DFT results

With HSE06 hybrid DFT, we obtain for Ga2 In1 Lu2 N5 (space group I4mm) a calculated minimum direct band gap of 1.570 eV and a median photon energy of the optical transitions of 6.532 eV.
Calculations on Ga1 Hf1 Ni1 Pd1 (space group F-43m) with RPA@PBEsol (remark: doubtful: it includes the strain energy of another functional's geometry) yield a ΔHf of -0.62 eV per atom.
Calculations on C14H4Se12 (space group P-1) with r2SCAN+D3(BJ) yield a density of 3.600 g/cm3, a mean NN distance of 1.494 angstrom, a lattice parameter a of 6.446 angstrom, a lattice parameter b of 6.580 angstrom, a unit-cell parameter c of 12.86 angstrom and a ⟨d⟩ from the Se site to its 2 NNs of 1.901 angstrom.
With GGA-PBEsol, we obtain for Li2 O3 Si1 (space group Cmc21) (+2.4% uniaxial strain along [010]) a cell volume per atom of 9.9 Å³ per atom. Measurements on unstrained Li2 O3 Si1 (Cmc21) find a volume of 9.83 Å³/atom (298 K, diffraction).
Calculations on Co2 Fe3 Mn2 Ni3 (space group P4/mmm) with N12 yield a density of states N(E) averaged over approximately EF ± 0.2 eV of 1.081 states/eV per atom, a spin polarization near the Fermi level of 7.81 % and a largest local magnetic moment (spin contribution) of 2.255 Bohr magnetons.
Calculations on Li2 Mg1 S2 Si1 Te2 (space group C2) with HSE06 hybrid DFT yield a conduction-band effective mass of 0.50 m_0.
With HSE06 hybrid DFT, we obtain for SrGa2P2 (space group P63/mmc) (on the lattice of SrAl2P2) a calculated band gap of 0.77 eV.
Calculations on O1 Sc2 Zn1 (space group R-3m) with SevenNet-l3i5 (machine-learned potential) (remark: doubtful: it relaxed to a cell whose proportions differ from the given one's by over 8%) yield a VRH shear modulus G of 65.05 GPa, a VRH-averaged elastic modulus E of 170.5 GPa, an elastic tensor component C11 of 255.7 GPa, an elastic tensor component C12 of 114.3 GPa, an elastic tensor component C13 of 93.09 GPa and an elastic tensor component C33 of 241.3 GPa.